With MACE-MPA-0 (machine-learned potential), we obtain for the Ru-Pt compound Ru$_5$Pt$_3$ (space group P-6m2, No. 187) (ε$_{biax}$ = +2.4% in the (0001) plane, all other strains zero) a strain energy E$_s$ of 35.83 meV/atom and a half-trace of the in-plane stress tensor (compression negative) of 15.30 GPa.

Calculations on lanthanum ferrite (space group Pnma, No. 62) with PET-OMat-S (machine-learned potential) yield a mean atomic volume of 12.6 Å^3/atom. When it is measured, the volume is 12.11 Å³/atom (diffraction).

With LDA+SOC, we obtain for B4N3Sb (space group Amm2) an average DOS within approximately ±0.4 eV of the Fermi level of 0.115 states/eV per atom.

Calculations on cadmium chloride (space group R-3m, No. 166) (uniaxial strain ε = -0.75% along [1-100]) with PET-OMat-S+D3(BJ) (machine-learned potential) yield a mean atomic volume of 25.2 Å^3/atom. In the lab, unstrained CdCl2 (R-3m) shows a volume of 24.94 Å³/atom (diffraction).